{"formula": "zirconium vanadium iridium silicide ZrVIrSi2", "sg": "I-4m2", "xc": "DFT (PBE)", "magnetization M [μ_B/atom]": 0.4}
{"formula": "magnesium hafnium antimonide MgHfSb2", "sg": "R-3m", "xc": "DFT-LDA", "crystal density [g/cc]": 7.659, "mean distance to the closest neighbouring atom [angstrom]": 2.884, "unit-cell edge length a [angstrom]": 4.001, "c-axis lattice parameter [angstrom]": 20.94, "average Sb-site bond length (6 nearest neighbors) [angstrom]": 2.895}
{"formula": "B3 aluminum phosphide", "case": "(110) plane strained biaxially by -2.4%", "xc": "GFN1-xTB (tight binding)", "strain energy per atom [meV atom⁻¹]": 11.31, "average in-plane stress (σxx + σyy)/2 (tensile > 0) [GPa]": -3.584}
{"formula": "ordered Ga0.5Al0.5Sb", "sg": "P-4m2", "xc": "r2SCAN+rVV10", "bulk elastic modulus [GPa]": 57}
{"formula": "SrMgB8", "sg": "Pmn21", "xc": "DFT (PBE)", "mean density of states in a window of roughly ±0.4 eV centred on EF [states/eV per atom]": 0.029}
{"formula": "zirconium chromium nitride ZrCrN2", "sg": "P4/mmm", "case": "(001) plane strained biaxially by +1.5%", "xc": "DFT-LDA", "magnetization M [μ_B/atom]": 0.7}
{"formula": "Mg2LaNi9", "sg": "R-3m", "xc": "r2SCAN+rVV10", "remark": "doubtful", "magnetization M [μ_B/atom]": 0.3}
{"formula": "tin tungsten oxide SnWO5", "sg": "Pm", "case": "[100], [010] shear strain component = +5.4%", "xc": "DFT (PBE)", "remark": "doubtful: the cells may differ in a second way, such as a distortion that only some of them made, so their differences needn't come from the stated change", "hole effective mass mh* harmonically averaged over directions [m0]": 2.268, "strain energy per atom [meV atom⁻¹]": 5.049}
{"formula": "HfSn3S3Se5", "sg": "Pm", "xc": "PBE+D3(BJ)", "volume [Å^3/atom]": 24}
{"formula": "titanium tin sulfide TiSnS4", "case": "2D slab, same cell size and shape as ZrSnS4", "xc": "HSEsol", "theoretical band gap Eg [eV]": 0.9}
{"formula": "rutile (titanium dioxide)", "xc": "BLYP", "volume [Å^3/atom]": 11, "expt.": "volume = 10.41 Å³/atom (diffraction)"}
{"formula": "tungsten iridium oxide WIrO4", "sg": "P-6m2", "xc": "PBE+D3(BJ)", "volume [Å^3/atom]": 12}
{"formula": "HfZrN2", "sg": "P-6m2", "case": "+2.4% biaxial strain in the (0001) plane", "xc": "DFT (PBEsol)", "theoretical band gap Eg [eV]": 0.0}
{"formula": "Sn2GeSi3N8", "sg": "Pm", "case": "(001) biaxial strain, ε∥ = -3%, ε⊥ = 0", "xc": "SevenNet-l3i5 (machine-learned potential)", "strain energy per atom [meV atom⁻¹]": 27.90, "average in-plane stress (σxx + σyy)/2 (tensile > 0) [GPa]": -11.88}
{"formula": "AlBN2", "sg": "Cm", "case": "-1.6% biaxial strain in the (100) plane", "xc": "GW (G0W0 from PBE)", "theoretical band gap Eg [eV]": 4.5}
{"formula": "silver beryllium arsenide AgBeAs", "sg": "P63/mmc", "xc": "PET-MAD-S 1.6 (machine-learned potential)", "volume [Å^3/atom]": 17}